Y4NiAs (space group P21/m) by r2SCAN -> total magnetic moment per atom 0.24 μB/atom
VMn2As (space group Fm-3m) by PBE -> heat of formation -0.19 eV per atom
Ba3Cd2O3Se2 (space group R3m) by HSE06 -> theoretical Eg (direct) 2.80 eV
SrGeTeO6 (space group P312) by PBE -> mean atomic volume 14.0 Å^3/atom; vs experiment: volume = 13.34 Å³/atom (diffraction)
MgNiTiO4 (space group Imma) by r2SCAN+U -> heat of formation -2.57 eV per atom
YRu4P12 (space group Im-3) by r2SCAN -> total magnetic moment per atom 0.00 μB/atom
HgSe (space group P3221) by PBE -> total magnetic moment per atom 0.00 μB/atom
RbAuSe2 (space group P4/mbm) by r2SCAN+rVV10 -> volumetric mass density 6.34 g/cm3, energy relative to the most stable decomposition products -55 meV per atom, cohesive energy of the solid 3.20 eV per atom
Lu4BiO4I (space group Cmmm) by r2SCAN -> volumetric mass density 9.80 g/cm3, energy relative to the most stable decomposition products 37 meV per atom, cohesive energy of the solid 6.17 eV per atom
LaAsS (space group Pnma) by r2SCAN -> total magnetic moment per atom 0.00 μB/atom
Ba2CuTiO5 (space group P4/mmm) by the learned potential PET-MAD, at its own relaxed structure and not DFT's -> equilibrium volume predicted by a machine-learned interatomic potential 13.86 Å^3/atom, E_f (MLIP energies, MLIP-relaxed geometries) -2.671 eV per atom, energy relative to competing phases from a machine-learning potential at its own optimized geometries 69 meV per atom
LiMn2AsO6 (space group R3) by r2SCAN -> volumetric mass density 4.88 g/cm3, energy relative to the most stable decomposition products 27 meV per atom, cohesive energy of the solid 4.68 eV per atom
MgMnVF6 (space group P42nm) by r2SCAN+U -> heat of formation -3.26 eV per atom
MnAl2O4 spinel (space group Fd-3m), double counting: following, kelvin: 600 by PBEsol+DMFT at 600 K -> spectral weight on magnetic ions normalised to the total at the poorer edge of the DMFT energy gap, assigned 0 if there is no gap or a broad band sets it 0.0 %, DMFT average long-lived local moment per Mn atom 4.8 μ_B
CaCuBi (space group P63mc) by PBE -> mean atomic volume 24.4 Å^3/atom
Co4I3Br9 (space group R32) by r2SCAN -> heat of formation -0.40 eV per atom